Simulation summary

Ni6RhGa in C2/m
functional: r2SCAN
cell volume per atom: 11.3 Å3/atom

C12H12O6P2 in P2_1/c
functional: r2SCAN+rVV10
cell volume per atom: 9.2 Å3/atom

Ag2BiO3 in Pnn2
functional: r2SCAN
cell volume per atom: 15.2 Å3/atom
observed: volume = 15.10 Å³/atom (diffraction)

LiTl3O2 in C2/m
functional: r2SCAN+rVV10
cell volume per atom: 19.4 Å3/atom

Sr3Cu9Si2 in Immm
functional: r2SCAN
cell volume per atom: 18.2 Å3/atom

BaCu6Sn2 in P4/mmm
functional: r2SCAN
cell volume per atom: 18.5 Å3/atom

Na3Bi2NpSe6 in C2/m
functional: r2SCAN+rVV10
cell volume per atom: 26.5 Å3/atom

La2TiPt3Ge4 in P-4m2
functional: r2SCAN
cell volume per atom: 19.7 Å3/atom

BaMgGe2 in Pnma
functional: r2SCAN
cell volume per atom: 25.9 Å3/atom

Ti6NiP2 in P-62m
functional: r2SCAN
cell volume per atom: 14.7 Å3/atom

Cs3TlCe2Se6 in C2/m
functional: r2SCAN+rVV10
cell volume per atom: 34.6 Å3/atom

LaYPt4 in F-43m
functional: r2SCAN
cell volume per atom: 19.3 Å3/atom

CrRh6Zn in P4/mmm
functional: r2SCAN
cell volume per atom: 13.6 Å3/atom

NaEuP2O7 in P2_1/c
functional: r2SCAN
cell volume per atom: 12.6 Å3/atom

BaNb10SiO19 in P6_3
functional: r2SCAN
cell volume per atom: 12.2 Å3/atom

BaCaAl in I4mm
functional: r2SCAN
cell volume per atom: 37.8 Å3/atom

CrVO4 in P2/c
functional: r2SCAN+U
cell volume per atom: 9.6 Å3/atom
observed: CrVO4 (Cmcm): volume = 11.38 Å³/atom (diffraction)

MgZr3C in Pm-3m
functional: r2SCAN
cell volume per atom: 19.4 Å3/atom

MoNiIr2 in I4/mmm
functional: r2SCAN
cell volume per atom: 13.6 Å3/atom

β-Tl2UO2(TeO3)2
functional: r2SCAN+rVV10
cell volume per atom: 17.6 Å3/atom
observed: volume = 18.07 Å³/atom (193 K, diffraction)

RbCdInP2 in C2/m
functional: r2SCAN+rVV10
cell volume per atom: 28.9 Å3/atom

SrPdSn6 in Amm2
functional: r2SCAN
cell volume per atom: 26.9 Å3/atom

ZrPdGa in P6_3/mmc
functional: r2SCAN
cell volume per atom: 17.1 Å3/atom

MnFeCo2 in P4/mmm
functional: r2SCAN
cell volume per atom: 11.5 Å3/atom

Fr2RbYbCl6 in Fm-3m
functional: r2SCAN+rVV10
cell volume per atom: 35.7 Å3/atom

Sc4Ni3Pd in R-3m
functional: r2SCAN
cell volume per atom: 16.2 Å3/atom

YMgGaSn in Pmmm
functional: r2SCAN
cell volume per atom: 22.4 Å3/atom

Sr2Au6Al3 in R-3c
functional: r2SCAN
cell volume per atom: 20.6 Å3/atom

Sc9ZrIn2 in P4/mmm
functional: r2SCAN
cell volume per atom: 23.6 Å3/atom

Eu4Bi3 in I-43d
functional: r2SCAN+rVV10
cell volume per atom: 33.7 Å3/atom

NaNb10O18 in P2_1/c
functional: r2SCAN
cell volume per atom: 12.2 Å3/atom

Ba3Sr6Ca2 in C2/m
functional: r2SCAN
cell volume per atom: 56.8 Å3/atom